{"compound": "tetragonal AgGaS₂", "method": "PBE+D3(BJ)", "remark": "doubtful: it includes the strain energy of another functional's geometry", "ΔHf [eV/atom]": -0.58, "experiment": "formation enthalpy = -302.8 kJ/mol (298 K, EMF)"}
{"compound": "PdNi", "space_group": "No. 166", "system": "Co substituting for Ni, doped with 25% cobalt", "method": "r²SCAN", "density of electronic states g(E) within roughly 0.4 eV on either side of the Fermi level [states/eV per atom]": 1.136, "near-EF spin polarization [%]": -74.69, "total magnetic moment per cell [Bohr magnetons]": 5.51, "largest local magnetic moment (spin contribution) [Bohr magnetons]": 2.263}
{"compound": "SnSSe", "space_group": "No. 186", "system": "2D form, thickness 1 layer", "method": "HSE06@PBE", "calculated Eg^dir [eV]": 2.097}
{"compound": "beta-FeB", "system": "(001) slab, d_slab = 7.9 Å", "method": "PBEsol", "magnetic moment [Bohr magnetons per atom]": 0.82}
{"compound": "PdZn", "space_group": "No. 166", "system": "(112̄0) slab, d_slab = 7.1 Å", "method": "LDA", "calculated energy band gap [eV]": 0.00}
{"compound": "YNbO₄", "space_group": "No. 4", "method": "MACE-MPA-0 (machine-learned potential)", "bulk modulus [GPa]": 129}
{"compound": "ordered Hf₀.₅Ti₀.₅O₂", "space_group": "No. 119", "system": "(100) slab, d_slab = 7.7 Å", "method": "HSEsol", "CBM depth below vacuum [eV]": 3.24}
{"compound": "corundum-type Ga₂O₃", "system": "(0001) slab, d_slab = 13.4 Å", "method": "PBEsol", "calculated energy band gap [eV]": 2.81, "experiment": "bulk Ga2O3 (α, corundum, R-3c): band gap = 5.1 eV"}
{"compound": "damiaoite (PtIn₂)", "system": "Mg substituting for In, doped with 6.25% magnesium", "method": "PBEsol", "density of electronic states g(E) within roughly 0.4 eV on either side of the Fermi level [states/eV per atom]": 0.399}
{"compound": "BiFe₂AlO₆", "space_group": "No. 146", "system": "Ti substituting for Fe (site 1 of 2), 1 of 8 replaced", "method": "PBE", "remark": "doubtful: the moment doesn't fit the electron count, so bands are partly filled on this k-mesh", "total magnetic moment per cell [Bohr magnetons]": 5.001, "largest local magnetic moment (spin contribution) [Bohr magnetons]": 3.742}
{"compound": "Li₂Ga₂TaVS₈", "space_group": "No. 12", "method": "PBEsol", "mean nearest-neighbour (NN) distance of vanadium for a coordination number of 6 [Å]": 2.403, "mean nearest-neighbour (NN) distance of tantalum for a coordination number of 6 [Å]": 2.448}
{"compound": "NbIrSi", "space_group": "Pnma", "method": "MACE-MPA-0 (machine-learned potential)", "atomic volume [Å³ per atom]": 15.0, "experiment": "volume = 14.76 Å³/atom (diffraction)"}
{"compound": "MnCoPd₂", "space_group": "No. 47", "system": "(110) slab, d_slab = 6.7 Å", "method": "PBE", "density of electronic states g(E) within roughly 0.2 eV on either side of the Fermi level [states/eV per atom]": 1.001, "near-EF spin polarization [%]": -74.50, "largest local magnetic moment (spin contribution) [Bohr magnetons]": 3.986}
{"compound": "SiO2", "space_group": "Cc", "method": "HSE06@PBE", "calculated Eg^dir [eV]": 7.424, "experiment": "SiO2 (P42/mnm): optical gap = 8.75 eV (single crystal, 290 K, optical absorption threshold)"}
{"compound": "chalcopyrite AgGaSe₂", "space_group": "No. 122", "system": "(110) slab, d_slab = 8.4 Å", "method": "LDA", "γ_surf [J/m2]": 0.44}
{"compound": "LiMoC₂", "space_group": "No. 166", "system": "(112̄0) slab, d_slab = 7.7 Å", "method": "PET-OMat-S (machine-learned potential)", "γ_surf [J/m2]": 0.54}
{"compound": "CaGa2", "system": "(10-10) film, about 8 Å thick", "method": "LDA", "remark": "doubtful", "density of electronic states g(E) within roughly 0.2 eV on either side of the Fermi level [states/eV per atom]": 0.729}
{"compound": "B20 NiSi", "space_group": "No. 198", "system": "(001) slab, d_slab = 9.0 Å", "method": "CHGNet 0.3.0 (machine-learned potential)", "γ_surf [J/m2]": 0.62}
{"compound": "beta-Ga₂Se₃", "system": "neutral Se vacancy (site 3 of 3), Se-rich environment, 30 atoms per supercell", "method": "PET-OMAD-S (machine-learned potential)", "defect formation enthalpy ΔHf [eV]": 2.51}
{"compound": "Ti₂CN", "space_group": "No. 25", "system": "neutral C on the N site, 32-site supercell, all Δμ = 0 relative to the elemental phases", "method": "PBE", "defect formation enthalpy ΔHf [eV]": 2.32}
{"compound": "PdNiGeSi", "space_group": "No. 26", "method": "PBEsol", "atomic volume [Å³ per atom]": 13.8}
{"compound": "Ga₃AsSb₂", "space_group": "No. 119", "system": "(100) slab, d_slab = 8.4 Å", "method": "AM05", "ionization potential (IP) [eV]": 4.42}
{"compound": "HfZrWN₃", "space_group": "No. 44", "system": "(010) slab, d_slab = 8.9 Å", "method": "PET-OMat-S (machine-learned potential)", "γ_surf [J/m2]": 0.97}
{"compound": "ScVGe₂Si₂", "space_group": "No. 38", "system": "(010) slab, d_slab = 7.3 Å", "method": "PBEsol", "average nearest-neighbor distance [Å]": 2.516, "z_max − z_min of the slab's atomic positions [Å]": 6.025, "separation of the closest pair of atoms [Å]": 2.409}